DFT results

According to rev-vdW-DF2, a sheet of SnGeSeTe (space group Pm) (1 layer) (remark: doubtful) has an ionization potential of 4.28 eV.
At the DFT-PBE level, a MgLiP(10-10) slab (space group P-62m, #189) (22.7 Å thick film) shows an ionization potential of 3.81 eV.
At the DFT-r2SCAN level, the (100) surface of LiSiNO (space group Pca21) (13.1 Å film) shows an ionization potential of 6.18 eV.
According to DFT-PBE, the (110) surface of rock-salt SrTe (space group Fm-3m) (9.5 Å film) has an ionization potential of 4.28 eV.
At the DFT-HSE06 level, a freestanding sheet of Ge4H (Br-terminated in place of the outermost H) shows an ionization potential of 5.89 eV.
At the HSE06@PBE level, a baddeleyite-type hafnium oxide(0 0 1) slab (5.2 Å thick film) shows an ionization potential of 8.33 eV.
According to PBEsol+D3, the (110) surface of LiI (space group Fm-3m) (17.0 Å film) has an ionization potential of 5.47 eV. Experimentally, LiI (Fm-3m) has an ionisation energy of 7.3 eV (photoemission threshold).
According to PBE+D3(BJ), a freestanding sheet of ordered TiNCl0.5Br0.5 (space group Pmm2, #25) (layer count 1) (remark: doubtful) has an ionization potential of 6.14 eV.
According to DFT (LDA), an α-silver gallium oxide(11-20) slab (space group R-3m, #166) (4.5 Å thick film) has an ionization potential of 5.73 eV.
At the HSE06@PBE level, a freestanding sheet of tungsten disulfide (space group P63/mmc, #194) (2L) shows an ionization potential of 5.49 eV. Experiment gives WS2 (R3m) an ionisation energy of 5.74 eV (film, 1 layer).
At the DFT-PBEsol level, a (110) film of KF (about 11 Å thick, with Na for the outermost K) shows an ionization potential of 6.27 eV.
At the DFT-PBEsol level, an ordered SrHf0.5Ti0.5O3(1 0 0) slab (space group I4/m, #87) (5.6 Å thick film) shows an ionization potential of 5.39 eV.